First-principles data

DFT (PBE) gives the (11-20) facet of trigonal NiAuSn2 (P-3m1) (12.5 Å thick film) a ⟨d_NN⟩ of 2.627 Å, a film thickness (nucleus to nucleus) of 10.52 Å and a shortest interatomic distance of 2.562 Å. DFT (PBEsol) predicts that the (0001) facet of alpha-quartz SiO2 (7.3 Å thick film) has an ionization potential (IP) of 8.5 eV. Measurements on SiO2 (amorphous) find an ionisation energy of 9.4 eV. PBE+D3(BJ) gives neutral sulfur on the selenium site (S_Se) (next to 3 Ta) in trigonal TaMoS2Se2 (P3m1) (cell size N_atoms = 24) an average outward displacement of the defect's nearest neighbors of -0.028 Å and a largest atomic shift in the host crystal of 0.028 Å. PBE0@PBE predicts that a sheet of In4Te2SeS (remark: doubtful) has a conduction band minimum below the vacuum level of 3.7 eV. DFT (r2SCAN) gives nitrogen replacing oxygen (N_O) (next to 2 Si and 1 Ti) in orthorhombic TiGeSi2O8 (Immm) (site fraction 1/24) a M_tot per cell of 1 μB. DFT (PBE) predicts that an isolated sheet of monoclinic ZrMo2S6 (Cm) (2-layer stack) has an E_vac − E_F of 6.0 eV. DFT (r2SCAN) predicts that In3AlAs3Bi (Amm2) has a calculated electronic gap between occupied and empty levels of 0.000 eV. rev-vdW-DF2 predicts that an isolated sheet of rhombohedral Tl2O (R-3m) (3-layer stack) has an ionization potential (IP) of 4.9 eV. DFT (PBE) predicts that the (100) facet of β-GaAlO3 (C2/m) (6.0 Å thick film) has a calculated VBM–CBM gap of 3.1 eV. Measurements on GaAlO3 (alloy, R-3c) find a band gap of 6.45 eV (film, XPS energy-loss onset). PET-OMAD-S (machine-learned potential) gives InAlAsSb (Pmm2) a G_VRH of 24.86 GPa and an E_VRH of 64.32 GPa. MACE-MPA-0 (machine-learned potential) gives rhombohedral AuAgAl (R3m) a ΔE_f of -0.2 eV atom⁻¹. PET-OMat-S (machine-learned potential) gives the (100) surface of Fe2CoNi (Imm2) (4.9 Å film) a surface energy of 2.3 J m-2. LAK gives the (010) surface of TaNbAs2 (Imm2) (3.4 Å film) a conduction band minimum below the vacuum level of 4.9 eV. hybrid DFT (HSE06) gives a (11-20) film of GaSb (about 8 Å thick, with As for the outermost Sb) an ionization potential (IP) of 5.4 eV. DFT (r2SCAN) gives monoclinic Hf2TiMoC4 (C2/m) a D(E) averaged from about 0.2 eV below to about 0.2 eV above E_F of 0.325 states/eV per atom. PET-OMAD-S (machine-learned potential) gives trigonal ZnSiN2 (P3m1) a cell volume per atom of 10 Å³/atom. MACE-MPA-0 (machine-learned potential) predicts that SrPbZrTiO6 (I-4) has a cell volume per atom of 13 Å³/atom. PBEsol+D3(BJ) predicts that the (11-20) facet of LiNbO3-type MgSiO3 (9.7 Å thick film) has an ionization potential (IP) of 6.4 eV. DFT (PBEsol) predicts that the (010) surface of CaPbF4 (P21/m) (5.6 Å film) has a surface energy of 0.5 J m-2. DFT (PBE) predicts that the (010) facet of orthorhombic PtPdGe2 (Pmn2_1) (5.7 Å thick film) (remark: doubtful: it includes the strain energy of another functional's geometry) has a surface energy of 1.2 J m-2. PBE+D3(BJ) gives a sheet of Hf3ZrSe8 (P-3m1) (1 layer) an electron effective mass of 0.30 m_e. HSE06@PBE gives the (11-20) facet of rhombohedral ordered CaSe0.5Te0.5 (R3m) (7.1 Å thick film) a conduction band minimum below the vacuum level of 2.4 eV. PET-OMat-S (machine-learned potential) predicts that covellite CuS (P6_3/mmc) has a cell volume per atom of 17 Å³/atom. In experiments on CuS (P63/mmc), the volume is 17.01 Å³/atom (diffraction). AM05 predicts that a neutral H interstitial in CuAu-ordered GaAlN2 (P-4m2) (32-atom cell, from the pure elements) (remark: doubtful: it includes the strain energy of another functional's geometry) has an E_form of 3.1 eV.